formula & space group & functional & incompressibility [GPa] & measured \\
\hline
Ti$_2$Ta$_2$WN$_6$ & C2/m & DFT (PBEsol) & 306 & - \\
Hf$_3$Ti$_2$NbN$_6$ & Cm & DFT (r2SCAN) & 271 & - \\
15R-ZnS & R3m & DFT (r2SCAN) & 78 & ZnS (β, F-43m): bulk modulus = 76.6 GPa \\
K2CdSiSe4 & Pca21 & r²SCAN+rVV10 & 25 & - \\
ordered Ga$_2$Te$_{1.5}$Se$_{1.5}$ & P1 & r²SCAN+rVV10 & 33 & - \\
Sr2AlIrO6 & Fm-3m & DFT (r2SCAN) & 189 & - \\
Si$_{19}$C$_4$ & I$\bar{4}$3m & DFT (r2SCAN) & 111 & - \\
PbHfS$_3$ & Pnma & r²SCAN+rVV10 & 86 & - \\
ZnBe$_4$Se$_5$ & I$\bar{4}$ & DFT (r2SCAN) & 76 & - \\
ScAl$_5$N$_5$ & P3m1 & DFT (r2SCAN) & 181 & - \\
Nb$_2$Ge & Cmce & DFT (r2SCAN) & 179 & - \\
Tc$_5$Si$_3$ & Pbam & DFT (r2SCAN) & 259 & - \\
diopside (CaMgSi$_2$O$_6$) & - & DFT (r2SCAN) & 116 & bulk modulus = 104.1 GPa (monoclinic clinopyroxene, single crystal, 300 K, single-crystal XRD in diamond anvil cell) \\
Be$_7$SiN$_6$ & Pmm2 & DFT (r2SCAN) & 235 & - \\
Sc$_6$Sb$_2$TeI$_6$ & P$\bar{3}$m1 & DFT (r2SCAN) & 19 & - \\
Ti$_3$N & P6$_3$22 & DFT (r2SCAN) & 169 & - \\